DFT results

[r2SCAN+rVV10] ordered CdSn0.5Ge0.5As2 [I-4]: cell volume per atom = 26.4 Å^3/atom
[r2SCAN] Tb2CuGe3 [Fmmm]: cell volume per atom = 19.9 Å^3/atom
[HSE06] Zn(IO3)2 [P21]: cell volume per atom = 15.4 Å^3/atom
[r2SCAN+rVV10] HgSnSbP [Cc]: cell volume per atom = 29.3 Å^3/atom
[r2SCAN+rVV10] Tl2Hg3Te4 [C2/c]: cell volume per atom = 32.4 Å^3/atom; vs measured: volume = 31.42 Å³/atom (293 K, diffraction)
[r2SCAN] Ta2As4O15 [P21]: cell volume per atom = 15.3 Å^3/atom
[r2SCAN] CaBeO2 [P212121]: cell volume per atom = 10.1 Å^3/atom
[r2SCAN] CaHfIr2 [Fm-3m]: cell volume per atom = 17.8 Å^3/atom
[PBEsol] Ag2HgSnSe4 [Pmn21]: cell volume per atom = 27.3 Å^3/atom; vs measured: volume = 27.13 Å³/atom (diffraction)
[PBEsol] Fe3C-type Pt3Si: cell volume per atom = 14.6 Å^3/atom
[r2SCAN] Cu2PS4 [I-4]: cell volume per atom = 18.5 Å^3/atom
[r2SCAN+rVV10] SnBr2 [Pnma]: cell volume per atom = 31.3 Å^3/atom